{"formula": "rhombohedral ZrSiC2", "sg": "R3m", "xc": "LDA", "enthalpy of formation [eV atom⁻¹]": 0.1}
{"formula": "Co2NiCu", "sg": "R3m", "case": "+0.8% biaxial strain in the (10-10) plane", "xc": "r2SCAN", "near-Fermi-level density of states (DOS, window half-width ≈ 0.2 eV) [states/eV per atom]": 0.798, "mean Fermi speed [10⁵ m/s]": 3.593, "degree of spin polarisation around EF [%]": -65.53, "largest atomic spin magnetic moment [μB]": 1.861}
{"formula": "Li6O2ClBr", "sg": "P4/mmm", "case": "+1% biaxial strain in the (001) plane", "xc": "MACE-MPA-0 (machine-learned potential)", "lowest q = 0 optical phonon frequency ν_opt (minus sign if imaginary) [cm^-1]": 93.49}
{"formula": "cubic Mo3Te", "sg": "Fm-3m", "xc": "PET-OMat-S (machine-learned potential)", "lowest q = 0 optical phonon frequency ν_opt (minus sign if imaginary) [cm^-1]": -72.76}
{"formula": "monoclinic ordered Ga0.25Al0.75N", "sg": "Cc", "xc": "r2SCAN", "hole effective mass mh* harmonically averaged over directions [m₀]": 0.614}
{"formula": "Mo4FeSe8", "sg": "F-43m", "xc": "PBE", "enthalpy of formation [eV atom⁻¹]": -0.5}
{"formula": "Pb2FeTaO6", "sg": "P4/mmm", "case": "+1.6% biaxial strain in the (001) plane", "xc": "HSE06", "remark": "not the ground state", "largest atomic spin magnetic moment [μB]": 4.041, "observed": "unstrained Pb2FeTaO6 (alloy, R3m): ordered moment = 3.08 μB (for Fe, 10 K, neutron powder diffraction)"}
{"formula": "PdBrCl", "sg": "Cc", "case": "-1% uniaxial strain along [100]", "xc": "rev-vdW-DF2", "cell volume per atom [A^3/atom]": 25}
{"formula": "hexagonal YVSe4", "sg": "P-6m2", "case": "on the lattice of BiVSe4", "xc": "optB88-vdW", "remark": "doubtful", "electronic density of states at the Fermi level N(EF) [states/eV per atom]": 0.785}
{"formula": "monoclinic ordered YTa0.5Nb0.5O4", "sg": "C2", "case": "+1.5% uniaxial strain along [001]", "xc": "MACE-MPA-0 (machine-learned potential)", "lowest q = 0 optical phonon frequency ν_opt (minus sign if imaginary) [cm^-1]": 103.6}
{"formula": "Pb2SnTiO6", "sg": "P4/mmm", "case": "at 6 GPa", "xc": "PBEsol", "calculated direct band gap [eV]": 1.778}
{"formula": "tetragonal TbNi2Sn2", "sg": "P4/nmm", "xc": "PBE", "cell volume per atom [A^3/atom]": 19}
{"formula": "tetragonal ordered Ba0.5Sr0.5NbO3", "sg": "P4/mmm", "xc": "MACE-MPA-0 (machine-learned potential)", "remark": "without LO-TO splitting", "top zone-centre optical mode [cm^-1]": 557}
{"formula": "tetragonal VW4GeSi9", "sg": "I4mm", "xc": "MACE-MPA-0 (machine-learned potential)", "enthalpy of formation [eV atom⁻¹]": -0.3}
{"formula": "AgIn2", "sg": "I4/mmm", "case": "started as I4/mmm", "xc": "PET-OMat-S (machine-learned potential)", "cell volume per atom [A^3/atom]": 24, "observed": "AgIn2 (I4/mcm): volume = 22.17 Å³/atom (diffraction)"}
{"formula": "trigonal IrPtO4", "sg": "P-3m1", "case": "+0.8% biaxial strain in the (0001) plane", "xc": "PBEsol", "near-Fermi-level density of states (DOS, window half-width ≈ 0.2 eV) [states/eV per atom]": 0.445}
{"formula": "cubic InF3", "sg": "Pm-3m", "case": "-3% biaxial strain in the (110) plane", "xc": "MACE-MPA-0+D3(BJ) (machine-learned potential)", "lowest q = 0 optical phonon frequency ν_opt (minus sign if imaginary) [cm^-1]": 69.89}
{"formula": "β-K2Hg3Ge2S8", "case": "+1.5% uniaxial strain along [100]", "xc": "CHGNet 0.3.0 (machine-learned potential)", "strain energy per atom [meV atom⁻¹]": 0.171, "stress along the uniaxial loading direction (positive for tension) [GPa]": 0.127}
{"formula": "ilmenite-type NaBiO3", "xc": "PBE", "cell volume per atom [A^3/atom]": 16, "observed": "volume = 14.31 Å³/atom (diffraction)"}
{"formula": "chalcopyrite AgGaSe2", "sg": "I-42d", "xc": "r2SCAN", "cell volume per atom [A^3/atom]": 25, "observed": "volume = 24.42 Å³/atom (diffraction)"}
{"formula": "In2Ga5As7", "sg": "R3m", "xc": "LDA", "cell volume per atom [A^3/atom]": 24}
{"formula": "In2Ga4P5As", "sg": "Cm", "case": "-3.6% uniaxial strain along [100]", "xc": "PBEsol", "hole effective mass mh* harmonically averaged over directions [m₀]": 0.218, "strain energy per atom [meV atom⁻¹]": 10.54, "stress along the uniaxial loading direction (positive for tension) [GPa]": -4.082}
{"formula": "MnZnS2", "sg": "Cm", "xc": "r²SCAN+rVV10", "remark": "doubtful", "conduction-band effective mass [m₀]": 0.27}
{"formula": "monoclinic CdMnS2", "sg": "C2/m", "case": "+3% biaxial strain in the (001) plane", "xc": "PBE", "a-axis lattice constant [Å]": 6.721, "lattice constant b [Å]": 3.863, "unit cell dimension c [Å]": 6.140, "crystallographic density Dx [g cm⁻³]": 4.822, "mean nearest-neighbour distance [Å]": 2.669, "shortest Cd nearest-neighbour distance [Å]": 2.775}
{"formula": "hexagonal ordered W0.5Mo0.5SSe", "sg": "P-6m2", "case": "+3% biaxial strain in the (0001) plane", "xc": "PBE+D3(BJ)", "strain energy per atom [meV atom⁻¹]": 24.61, "half-trace of the in-plane stress tensor (compression negative) [GPa]": 6.958}
{"formula": "monoclinic ordered Ti0.5Zr0.5O2", "sg": "Pc", "xc": "PBE", "crystallographic density Dx [g cm⁻³]": 5.014, "mean nearest-neighbour distance [Å]": 1.924, "a-axis lattice constant [Å]": 5.000, "lattice constant b [Å]": 5.001, "unit cell dimension c [Å]": 5.413, "∠(a, c) of the conventional cell [deg]": 96.33, "observed": "Ti0.5Zr0.5O2 (orthorhombic, Pbcn): density = 5.15 g/cm³ (theoretical density from unit cell)"}
{"formula": "orthorhombic ordered Ba0.5Ca0.5TiO3", "sg": "Imm2", "xc": "MACE-MPA-0 (machine-learned potential)", "cell volume per atom [A^3/atom]": 13}
{"formula": "W3MoSe2Te6", "sg": "Pm", "xc": "LDA", "near-Fermi-level density of states (DOS, window half-width ≈ 0.4 eV) [states/eV per atom]": 0.302}
{"formula": "tetragonal Hf2Au", "sg": "I4/mmm", "xc": "PBE", "cell volume per atom [A^3/atom]": 21, "observed": "volume = 20.19 Å³/atom (diffraction)"}
{"formula": "Cd2In2O5", "sg": "P63/mmc", "xc": "PBE", "enthalpy of formation [eV atom⁻¹]": -1.3}
{"formula": "monoclinic LuSbAs", "sg": "C2", "xc": "PET-OMat-S (machine-learned potential)", "Voigt–Reuss–Hill shear modulus [GPa]": 33.19, "aggregate Young's modulus Y (VRH) [GPa]": 85.68}
{"formula": "rock-salt YS", "xc": "optB88-vdW", "cell volume per atom [A^3/atom]": 21, "observed": "volume = 20.65 Å³/atom (diffraction)"}